First-principles data

Yb2Ti2O7 [Fd-3m] by rev-vdW-DF2 => average volume per atom 11.6 Å³ per atom; vs measured: volume = 11.48 Å³/atom (293 K, diffraction)
C14 Laves phase NbFe₂ by r2SCAN => average volume per atom 13.7 Å³ per atom
α′-Ga₂S₃ [Cc, no. 9] by RPBE => average volume per atom 24.2 Å³ per atom; vs measured: volume = 21.34 Å³/atom (294 K, diffraction)
B2 YAu [Pm-3m] by PET-OMat (a learned potential that was trained on PBE), at its own relaxed structure and not DFT's => average volume per atom 23.4 Å³ per atom; vs measured: volume = 22.54 Å³/atom (diffraction)
ErPO4 [I41/amd] by PBE => average volume per atom 12.0 Å³ per atom; vs measured: volume = 11.73 Å³/atom (diffraction)
orthorhombic Ca₂CuO₃ [Immm, no. 71] by LAK => average volume per atom 12.7 Å³ per atom; vs measured: volume = 12.56 Å³/atom (diffraction)
cubic Ru₃Sn₇ [Im3̄m, no. 229] by PET-OMATPES (a learned potential that was trained on r2SCAN), at its own relaxed structure and not DFT's => average volume per atom 20.8 Å³ per atom; vs measured: volume = 20.46 Å³/atom (293 K, diffraction)
SrSn2Se4 [Fdd2] by PBEsol (remark: it relaxed far from the starting structure) => average volume per atom 28.9 Å³ per atom; vs measured: volume = 28.99 Å³/atom (293 K, diffraction)
monoclinic Li₂In₂SiSe₆ [Cc, no. 9] by revPBE => average volume per atom 27.9 Å³ per atom; vs measured: volume = 25.07 Å³/atom (296 K, diffraction)
monoclinic Sb₂O₅ [C2/c, no. 15] by HSE06+D3 => average volume per atom 11.2 Å³ per atom; vs measured: volume = 11.37 Å³/atom (diffraction)
tetragonal Ti₂Ag [I4/mmm, no. 139] by PBE0 => average volume per atom 17.1 Å³ per atom
ilmenite NiTiO3 [R-3] by B3LYP => average volume per atom 10.3 Å³ per atom; vs measured: volume = 10.11 Å³/atom (diffraction)
T′-phase Nd₂CuO₄ by optB88-vdW => average volume per atom 13.8 Å³ per atom; vs measured: volume = 13.57 Å³/atom (293 K, diffraction)
LuIr2 [Fd-3m] by PET-OMat (a learned potential that was trained on PBE), at its own relaxed structure and not DFT's => average volume per atom 17.6 Å³ per atom; vs measured: volume = 17.18 Å³/atom (diffraction)
rock-salt TaC [Fm-3m] by HSEsol => average volume per atom 10.8 Å³ per atom; vs measured: volume = 11.04 Å³/atom (diffraction)
zinc-blende ZnSe [F-43m] by optB88-vdW => average volume per atom 23.4 Å³ per atom; vs measured: volume = 22.55 Å³/atom (diffraction)
fluorite-type SrF₂ by rev-vdW-DF2 => average volume per atom 16.3 Å³ per atom; vs measured: volume = 16.26 Å³/atom (diffraction)
α-NaVO3 [C2/c] by vdW-DF-cx => average volume per atom 14.2 Å³ per atom; vs measured: NaVO3 (Cc): volume = 13.74 Å³/atom (diffraction)
orthorhombic Rh₂S₃ [Pbcn, no. 60] by r2SCAN+rVV10 => average volume per atom 15.6 Å³ per atom; vs measured: volume = 15.54 Å³/atom (diffraction)
cubic BaB₆ [Pm3̄m, no. 221] by AM05 => average volume per atom 10.9 Å³ per atom; vs measured: volume = 11.11 Å³/atom (diffraction)
LiClO4 [Pnma] by rev-vdW-DF2 => average volume per atom 11.9 Å³ per atom; vs measured: volume = 11.91 Å³/atom (173 K, diffraction)
orthorhombic RbSb [P2₁2₁2₁, no. 19] by RPBE => average volume per atom 48.5 Å³ per atom; vs measured: volume = 42.17 Å³/atom (diffraction)
hexagonal Laves phase LaOs₂ by PBE => average volume per atom 19.4 Å³ per atom; vs measured: LaOs2 (Fd-3m): volume = 19.29 Å³/atom (diffraction)
CdI2-type ZrSe₂ by vdW-DF3-opt2 => average volume per atom 24.9 Å³ per atom